Simulation summary

## zirconium mononitride (space group P-62m, #189)
MACE-MPA-0 (machine-learned potential) results
cell volume per atom: 13.3 A^3/atom
lab value: ZrN (Fm-3m): volume = 11.99 Å³/atom (diffraction)

## Ni2Pd(100) surface (space group Immm, #71), 6.5 Å thick film
PBEsol results
γ_surf: 2.28 J m⁻²

## BeZnS2 (space group Cm), (010) surface, 3.6 Å film
PET-OMat-S (machine-learned potential) results
γ_surf: 0.33 J m⁻²

## CrTiSiN (space group R3m), (11-20) surface, 8.7 Å film
PBEsol results
γ_surf: 1.97 J m⁻²

## Cu3Pd3Cr, (0001)-cut slab, ca. 11 Å thick, in the ordered crystal's own setting
HISS results
remark: not the ground state
theoretical bandgap: 0.00 eV

## Heusler AlCu2Ti(110) surface, 8.4 Å thick film
r2SCAN+D3(BJ) results
WF: 4.63 eV

## MoPt5Cu4 (space group P4/mmm), (101) surface, 10.9 Å film
r²SCAN results
γ_surf: 2.11 J m⁻²

## ordered ZnS0.25Se0.25Te0.5 (space group R3m, #160), mercury replacing zinc (next to 3 S and 1 Te), substitution level 1/16
r2SCAN+D3(BJ) results
theoretical widest band gap in the vicinity of the Fermi level: 0.749 eV
theoretical energy separation between the highest filled and lowest empty states: 0.749 eV

## W3SnSe8 (space group P-3m1, #164)
rVV10 results
theoretical bandgap: 0.00 eV

## Mg6RhAg (space group I4/mmm)
PBEsol results
cell volume per atom: 19.0 A^3/atom

## ZnPt2RhSc4(10-10) surface (space group R-3m, #166), 6.6 Å thick film
LDA results
remark: doubtful: it includes the strain energy of another functional's geometry
γ_surf: 1.89 J m⁻²

## Zn2IrGe (space group P63/mmc, #194)
PBEsol results
remark: without LO-TO splitting
maximum zone-center phonon frequency (no LO-TO splitting): 274 cm^-1